First-principles data

Within r2SCAN+rVV10, LuHfNbO₆ (P1̄) is found to have a cell volume per atom of 11.9 A^3/atom. Within r2SCAN+rVV10, CsAg₂ICl₂ (P2₁/m) is found to have a cell volume per atom of 31.1 A^3/atom. Within r2SCAN+D4, monoclinic Li2ZrO3 (C2/c) is found to have a cell volume per atom of 10.0 A^3/atom. Nb4SiTe2S2 (I4/mmm) was studied in r2SCAN+rVV10, where its mass density equals 6.54 g/cm³, its decomposition energy (negative if stable) equals 30 meV atom⁻¹, its cohesive energy equals 5.71 eV per atom and its density of states at the Fermi level equals 0.45 per eV per atom. CrVO4-type indium orthophosphate was studied in r2SCAN+rVV10, where its bulk modulus B_0 equals 104 GPa. In the lab, it shows a bulk modulus of 97 GPa (powder, synchrotron XRD in a diamond anvil cell). Li2RuNbO6 (R3) was studied in r2SCAN, where its net magnetic moment μ equals 0.00 μB per atom. Within r2SCAN, Sc₅Re₂C₇ (Cmmm) is found to have an enthalpy of formation of -0.61 eV per atom. Within r2SCAN, CaCu5-type LaCu5 (P6/mmm) is found to have a bulk modulus B_0 of 108 GPa.